First-principles data

Ba₂SrTi₃O₉ [Pmm2, No. 25] (+1% uniaxial strain parallel to [100]) was studied in PBE, where its computed smallest direct gap equals 2.363 eV.
A sheet of ScBiSb₂Te₆ was studied in PBE, where its computed E_gap equals 0.8 eV.
Within PBE+D3(BJ), BiSbTe₃ [R3m, No. 160] is found to have a lattice parameter a of 4.330 Å, a lattice constant c of 30.05 Å, a mass density of 7.286 g/cm3 and an average distance from each atom to its closest neighbor of 3.063 Å.
Sr₂LaTaP₄ [C2/m, No. 12] was studied in LAK, where its DOS within ~0.2 eV of EF equals 0.095 states/eV per atom.
Within PBE, ordered CuIn₀.₅Al₀.₅S₂ [I4̄, No. 82] ((001) in-plane biaxial strain of -2%) is found to have an E(ε) − E(0) of 4.264 meV atom⁻¹ and a mean in-plane stress σ∥ (positive = tensile) of -1.648 GPa.
Within LDA, TiS2 [P-3m1] (+2.25% uniaxial strain along [11-20], other dimensions held) (remark: doubtful) is found to have a DOS within ~0.2 eV of EF of 0.190 states/eV per atom.
K2AgAlCl6 [Fm-3m] (-0.8% biaxial strain in the (001) plane) was studied in HSE06, where its computed smallest direct gap equals 3.626 eV.
Within WC, MgZnO2 [P3m1] (+2% biaxial strain in the (10-10) plane) (remark: doubtful) is found to have a directionally averaged hole effective mass (harmonic mean) of 0.704 m_e.
Within PBE, RuGe [Pm3̄m, No. 221] is found to have a polycrystalline longitudinal sound velocity of 5.427 km/s, a shear sound speed (polycrystalline) of 2.579 km/s and a Debye temperature from elastic constants of 358.4 K.
Mg2ZnO3 [P3m1] (-1.6% biaxial strain in the (0001) plane) was studied in PET-OMat-S (machine-learned potential), where its E(ε) − E(0) equals 3.915 meV atom⁻¹ and its mean in-plane stress σ∥ (positive = tensile) equals -3.306 GPa.
HfWO₅ [Pm, No. 6] (+1.5% biaxial (100) strain at constant perpendicular cell length) was studied in SevenNet-0 (machine-learned potential), where its E(ε) − E(0) equals 6.875 meV atom⁻¹ and its mean in-plane stress σ∥ (positive = tensile) equals 5.058 GPa.
PSeS [C2/m] was studied in PBE+D3(BJ), where its volume equals 21 Å3/atom.
K2PtC2 [P-3m1] was studied in r²SCAN, where its bulk modulus equals 43 GPa.
In the lab, PbSnO3 (Fd-3m) shows a band gap of 2.8 eV (powder, UV-vis diffuse reflectance). PbSnO₃ [Amm2, No. 38] was studied in GW (G₀W₀@PBEsol), where its computed smallest direct gap equals 3.064 eV.
tetragonal LaOCl [P4/nmm] (+1.5% biaxial strain in the (100) plane) was studied in PBE (remark: without LO-TO splitting), where its ω_max(Γ) equals 446 cm⁻¹.
Sc₂GaN₃ [Cm, No. 8] was studied in PBEsol, where its mass density equals 4.444 g/cm3, its average distance from each atom to its closest neighbor equals 2.020 Å, its lattice parameter a equals 11.08 Å, its unit-cell edge length b equals 3.490 Å, its lattice constant c equals 7.806 Å and its angle between the a and c axes of the conventional cell equals 92.42 degrees.
ordered Mg₀.₇₅Cd₀.₂₅O [Pm3̄m, No. 221] (P = 1.5 GPa) was studied in LDA, where its volume equals 10 Å3/atom.
When ZrC (Fm-3m) is measured, the C44 is 159.3 GPa (rock salt, single crystal), the Poisson's ratio is 0.19 (298 K), the longitudinal speed of sound is 8.24 km/s (298 K) and the Debye temperature is 617 K (NaCl type, 298 K, diffraction, X-ray Debye-Waller factors). Within PBEsol, rock-salt ZrC is found to have an elastic stiffness constant C44 of 156.7 GPa, a Hill-averaged Poisson ratio of 0.207, a polycrystalline longitudinal sound velocity of 8.323 km/s, a shear sound speed (polycrystalline) of 5.059 km/s and a Debye temperature from elastic constants of 713.4 K.
Within PET-MAD-S 1.6 (machine-learned potential), CsAu₃O₂ [P3̄m1, No. 164] ((101̄0) in-plane biaxial strain of -1.5%) (remark: doubtful: it relaxed to a cell whose proportions differ from the given one's by over 8%) is found to have an E(ε) − E(0) of -0.096 meV atom⁻¹ and a mean in-plane stress σ∥ (positive = tensile) of -0.134 GPa.
Within optB86b-vdW, ordered Zr₀.₇₅Ti₀.₂₅Si [Pm, No. 6] (uniaxially strained by -3% along [010], zero transverse strain) is found to have a DOS within ~0.2 eV of EF of 0.297 states/eV per atom.
Experiment gives unstrained CsPbCl3 (Pm-3m) a volume of 35.22 Å³/atom (diffraction). cubic CsPbCl₃ [Pm3̄m, No. 221] ((001) in-plane biaxial strain of +1.6%) was studied in PBE, where its volume equals 39 Å3/atom.
In the lab, Sm (P63/mmc) shows a density of 7.353 g/cm³ (β, hcp, 723 K, phase stabilised by impurities) and a = 3.619 Å (β). Sm [P6₃/mmc, No. 194] was studied in PBE, where its mass density equals 6.466 g/cm3, its average distance from each atom to its closest neighbor equals 3.771 Å, its lattice parameter a equals 3.817 Å, its lattice constant c equals 6.120 Å and its average nearest-neighbor distance at the 12-coordinate Sm site equals 3.794 Å.
Within PBE, a sheet of SnS₂ (+3% in-plane biaxial strain) is found to have an electron affinity (EA) of 5.4 eV.
Within HSE06, AlCu2InO4 [P-3m1] is found to have a computed E_gap of 2.0 eV.
Within WC, Ru₃Co₅ [Pmm2, No. 25] (at the lattice parameters of Fe₃Co₅) is found to have a computed E_gap of 0.0 eV.
Within PBE+D3(BJ), AgPO₂H₂ [C2/m, No. 12] is found to have an electron band mass of 0.73 m_e.
Within PBEsol+U, a sheet of NiBr₂ is found to have a magnetization M of 0.7 μB per atom.
Within RPBE, Si₂GeO₆ [C2, No. 5] (remark: doubtful) is found to have a directionally averaged hole effective mass (harmonic mean) of 3.506 m_e.
Sc₂InN₃ [P3̄m1, No. 164] was studied in PBE, where its electron band mass equals 0.52 m_e.
Within LDA, Hf₃Se₄Te₂ [P3m1, No. 156] is found to have a formation energy per atom of -1.2 eV per atom.
Mn₂OS [P6̄m2, No. 187] (P = 10 GPa) was studied in LAK, where its magnetization M equals 2.5 μB per atom.
As measured, InN (F-43m) has a highest zone-centre phonon of 457 cm⁻¹ (film, Raman scattering). rock-salt InN [Fm3̄m, No. 225] was studied in PBE (remark: without LO-TO splitting), where its ω_max(Γ) equals 244 cm⁻¹.